DFT results

Crystal  Space group  System  observed  Method  Remark  Result
K2NiF4-type dicalcium germanate  -  (100) in-plane biaxial strain of +1.5%  -  DFT-PBEsol  -  onset of strong absorption (10 per μm) 4.498 eV; reflectance at 589 nm 12.44 %; refractive index at 589 nm 2.090; extinction coefficient at 589 nm 0.000; refractive index at 193 nm 2.402; extinction coefficient at 193 nm 0.990
CaTiP2O8  C2/m  -  -  DFT (r2SCAN)  -  onset of strong absorption (10 per μm) 3.526 eV; reflectance at 589 nm 10.75 %; refractive index at 589 nm 1.976; extinction coefficient at 589 nm 0.000; refractive index at 193 nm 1.716; extinction coefficient at 193 nm 0.443
tetragonal Zr2Pd2InP  I-42d  (100) in-plane biaxial strain of +2.25%  -  DFT-PBEsol  -  onset of strong absorption (10 per μm) 1.162 eV; reflectance at 589 nm 52.24 %; refractive index at 589 nm 4.642; extinction coefficient at 589 nm 2.654; refractive index at 193 nm 1.746; extinction coefficient at 193 nm 2.709
2H-tungsten(IV) telluride  P63/mmc  at 3 GPa  -  TM  -  onset of strong absorption (10 per μm) 1.408 eV; reflectance at 589 nm 45.74 %; refractive index at 589 nm 4.760; extinction coefficient at 589 nm 1.383; refractive index at 193 nm 1.619; extinction coefficient at 193 nm 2.066
tetragonal AgBGeSe4  I-4  -  -  hybrid DFT (HSE06)  -  onset of strong absorption (10 per μm) 2.705 eV; reflectance at 589 nm 24.44 %; refractive index at 589 nm 2.956; extinction coefficient at 589 nm 0.000; refractive index at 193 nm 2.251; extinction coefficient at 193 nm 1.645
orthorhombic HgBrI  Cmc21  at 4 GPa  -  DFT (LDA)  -  onset of strong absorption (10 per μm) 2.054 eV; reflectance at 589 nm 35.36 %; refractive index at 589 nm 3.840; extinction coefficient at 589 nm 0.581; refractive index at 193 nm 1.970; extinction coefficient at 193 nm 1.514
YLuH2O2S2  Pm  -  -  DSH  -  onset of strong absorption (10 per μm) 5.375 eV; reflectance at 589 nm 12.60 %; refractive index at 589 nm 2.101; extinction coefficient at 589 nm 0.000; refractive index at 193 nm 2.887; extinction coefficient at 193 nm 0.864
magnesium metasilicate post-perovskite  Cmcm  at 4.5 GPa  MgSiO3 (clinoenstatite) at ambient pressure: refractive index = 1.66 (at 589 nm, single value)  hybrid DFT (HSE06)  -  onset of strong absorption (10 per μm) 8.682 eV; reflectance at 589 nm 6.795 %; refractive index at 589 nm 1.705; extinction coefficient at 589 nm 0.000; refractive index at 193 nm 1.830; extinction coefficient at 193 nm 0.000
tetragonal Zn2Cd2SSe3  P-421m  constrained to the Mg2Zn2SSe3 lattice  -  DFT-PBEsol  -  onset of strong absorption (10 per μm) 2.685 eV; reflectance at 589 nm 23.92 %; refractive index at 589 nm 2.888; extinction coefficient at 589 nm 0.261; refractive index at 193 nm 1.945; extinction coefficient at 193 nm 2.005
orthorhombic indium(II) selenide (InSe)  Pnnm  -  -  TASK  -  onset of strong absorption (10 per μm) 2.278 eV; reflectance at 589 nm 33.61 %; refractive index at 589 nm 3.747; extinction coefficient at 589 nm 0.202; refractive index at 193 nm 1.891; extinction coefficient at 193 nm 1.861
rhombohedral KInC2O6  R-3  -  -  DFT-PBEsol  -  onset of strong absorption (10 per μm) 4.565 eV; reflectance at 589 nm 7.613 %; refractive index at 589 nm 1.762; extinction coefficient at 589 nm 0.000; refractive index at 193 nm 2.175; extinction coefficient at 193 nm 0.484
rhombohedral GaAl2B2P5  R3m  constrained to the GaAl2B2As5 lattice  -  evGW0@r²SCAN  -  onset of strong absorption (10 per μm) 3.259 eV; reflectance at 589 nm 27.02 %; refractive index at 589 nm 3.165; extinction coefficient at 589 nm 0.013; refractive index at 193 nm 2.128; extinction coefficient at 193 nm 3.222
monoclinic SnSeO5  C2/c  at 3 GPa  -  DFT (r2SCAN)  -  onset of strong absorption (10 per μm) 4.230 eV; reflectance at 589 nm 10.03 %; refractive index at 589 nm 1.927; extinction coefficient at 589 nm 0.000; refractive index at 193 nm 2.077; extinction coefficient at 193 nm 0.517
PbFCl-type bismuth(III) oxybromide  -  -  BiOBr (layered BiOBr, P4/nmm): refractive index = 2.2 (nanostructure, at 1550 nm, in the basal plane, spectral ellipsometry)  mTASK  -  onset of strong absorption (10 per μm) 4.810 eV; reflectance at 589 nm 14.98 %; refractive index at 589 nm 2.263; extinction coefficient at 589 nm 0.000; refractive index at 193 nm 2.950; extinction coefficient at 193 nm 1.861
monoclinic YScCu2Te4  P2/m  -  -  evGW@r²SCAN  -  onset of strong absorption (10 per μm) 2.193 eV; reflectance at 589 nm 36.23 %; refractive index at 589 nm 4.011; extinction coefficient at 589 nm 0.227; refractive index at 193 nm 1.964; extinction coefficient at 193 nm 1.703
rhombohedral KBa2O6Br  R-3  -  -  DFT (r2SCAN)  -  onset of strong absorption (10 per μm) 3.786 eV; reflectance at 589 nm 11.23 %; refractive index at 589 nm 2.008; extinction coefficient at 589 nm 0.000; refractive index at 193 nm 2.479; extinction coefficient at 193 nm 0.430
InAlCl6  C2  +1.5% uniaxial strain along [100]  -  HSE06+D3  -  onset of strong absorption (10 per μm) 5.611 eV; reflectance at 589 nm 7.885 %; refractive index at 589 nm 1.781; extinction coefficient at 589 nm 0.000; refractive index at 193 nm 2.009; extinction coefficient at 193 nm 0.378
cubic Rb2AgLuF6  Fm-3m  -  -  DFT-PBEsol  doubtful: two programs disagree under PBEsol  onset of strong absorption (10 per μm) 5.588 eV
orthorhombic selenious anhydride (SeO2)  Pmc21  (100) in-plane biaxial strain of +0.75%  unstrained SeO2 (P42/mbc): refractive index = 1.76 (at 589 nm)  PBE0  -  onset of strong absorption (10 per μm) 6.414 eV; reflectance at 589 nm 10.29 %; refractive index at 589 nm 1.945; extinction coefficient at 589 nm 0.000; refractive index at 193 nm 3.010; extinction coefficient at 193 nm 0.147
orthorhombic silicon(IV) selenide (SiSe2)  Ibam  at 6 GPa  -  DFT (LDA)  -  onset of strong absorption (10 per μm) 2.669 eV; reflectance at 589 nm 29.19 %; refractive index at 589 nm 3.349; extinction coefficient at 589 nm 0.063; refractive index at 193 nm 2.115; extinction coefficient at 193 nm 2.624
orthorhombic AuS2Cl  C2221  +1% [100] uniaxial strain, lateral dimensions fixed  -  DD-r²SCANH  -  onset of strong absorption (10 per μm) 2.252 eV; reflectance at 589 nm 33.50 %; refractive index at 589 nm 3.744; extinction coefficient at 589 nm 0.120; refractive index at 193 nm 2.247; extinction coefficient at 193 nm 0.981
rhombohedral KTlCa2Br6  R3  -  -  DFT (r2SCAN)  -  onset of strong absorption (10 per μm) 4.971 eV; reflectance at 589 nm 9.140 %; refractive index at 589 nm 1.867; extinction coefficient at 589 nm 0.000; refractive index at 193 nm 2.073; extinction coefficient at 193 nm 1.159
rhombohedral K5H4Br  R-3m  -  -  hybrid DFT (HSE06)  -  onset of strong absorption (10 per μm) 4.678 eV; reflectance at 589 nm 5.721 %; refractive index at 589 nm 1.629; extinction coefficient at 589 nm 0.000; refractive index at 193 nm 1.643; extinction coefficient at 193 nm 1.056
BaLa2Nb2O9  I4/mmm  -  -  DFT (r2SCAN)  -  onset of strong absorption (10 per μm) 3.517 eV; reflectance at 589 nm 16.67 %; refractive index at 589 nm 2.380; extinction coefficient at 589 nm 0.001; refractive index at 193 nm 1.844; extinction coefficient at 193 nm 0.949
monoclinic LiSeAsS  Cm  (100) in-plane biaxial strain of -0.5%  -  DFT-PBEsol  -  onset of strong absorption (10 per μm) 0.562 eV; reflectance at 589 nm 50.41 %; refractive index at 589 nm 2.625; extinction coefficient at 589 nm 2.835; refractive index at 193 nm 2.055; extinction coefficient at 193 nm 1.806
H6VO3F3  R3m  -  -  hybrid DFT (HSE06)  -  onset of strong absorption (10 per μm) 7.307 eV; reflectance at 589 nm 3.555 %; refractive index at 589 nm 1.465; extinction coefficient at 589 nm 0.000; refractive index at 193 nm 1.521; extinction coefficient at 193 nm 0.036
AgCuBi2O2S2  P-4m2  -  -  N12-SX  -  onset of strong absorption (10 per μm) 2.589 eV; reflectance at 589 nm 29.22 %; refractive index at 589 nm 3.348; extinction coefficient at 589 nm 0.133; refractive index at 193 nm 2.491; extinction coefficient at 193 nm 1.996
trigonal BaRuSbO6  P312  -  -  MS-B86bl  -  onset of strong absorption (10 per μm) 2.264 eV; reflectance at 589 nm 22.57 %; refractive index at 589 nm 2.787; extinction coefficient at 589 nm 0.240; refractive index at 193 nm 1.964; extinction coefficient at 193 nm 1.231
B3 magnesium selenide  -  (001) in-plane biaxial strain of +3%  unstrained MgSe (phase not stated): refractive index = 2.42 (at 589 nm)  DSH  -  onset of strong absorption (10 per μm) 5.245 eV; reflectance at 589 nm 11.83 %; refractive index at 589 nm 2.048; extinction coefficient at 589 nm 0.000; refractive index at 193 nm 3.234; extinction coefficient at 193 nm 0.874
monoclinic silicon(IV) bromide (SiBr4)  C2/c  -  -  DD-r²SCANH  -  onset of strong absorption (10 per μm) 7.702 eV; reflectance at 589 nm 6.585 %; refractive index at 589 nm 1.690; extinction coefficient at 589 nm 0.000; refractive index at 193 nm 1.920; extinction coefficient at 193 nm 0.000
Ge2SiN4  I-42d  +2% uniaxial strain along [001], other dimensions held  -  GW (G0W0 from r²SCAN)  -  onset of strong absorption (10 per μm) 5.844 eV; reflectance at 589 nm 13.08 %; refractive index at 589 nm 2.133; extinction coefficient at 589 nm 0.000; refractive index at 193 nm 2.621; extinction coefficient at 193 nm 0.239
tetragonal Sr2OTe  P4/nmm  -  -  MGGAC  -  onset of strong absorption (10 per μm) 3.888 eV; reflectance at 589 nm 13.95 %; refractive index at 589 nm 2.192; extinction coefficient at 589 nm 0.000; refractive index at 193 nm 2.468; extinction coefficient at 193 nm 1.511